Calculations on CsErS2 (#166) with DFT-PBEsol yield a lattice parameter a of 4.043 angstrom, a lattice constant c of 23.56 angstrom, a density of 5.440 g/cc and an avg. NN distance rNN of 2.904 angstrom. As measured, it has a = 4.039, c = 24.017 Å.

Calculations on AsNb3P3Ta (#8) with DFT (r2SCAN) yield a lattice parameter a of 11.99 angstrom, a b of 3.354 angstrom, a lattice constant c of 6.751 angstrom, a density of 7.998 g/cc, an avg. NN distance rNN of 2.544 angstrom and a lattice angle β of the conventional cell of 106.3 deg.

Calculations on Hf2OCl5 (I4/mmm) (+2% biaxial strain in the (001) plane) with DFT (r2SCAN) yield a lattice parameter a of 7.139 angstrom, a lattice constant c of 8.880 angstrom, a density of 4.038 g/cc, an avg. NN distance rNN of 2.308 angstrom, a minimum first-shell distance around O of 1.930 angstrom and a longest O bond length in the first coordination shell of 1.930 angstrom.

With DFT (r2SCAN), we obtain for IrO6Sc3 (#148) (-0.5% isotropic strain within the (0001) plane) a lattice parameter a of 8.835 angstrom, a lattice constant c of 10.47 angstrom, a density of 5.956 g/cc, an avg. NN distance rNN of 2.068 angstrom, a minimum first-shell distance around Ir of 2.058 angstrom and a longest Ir bond length in the first coordination shell of 2.091 angstrom.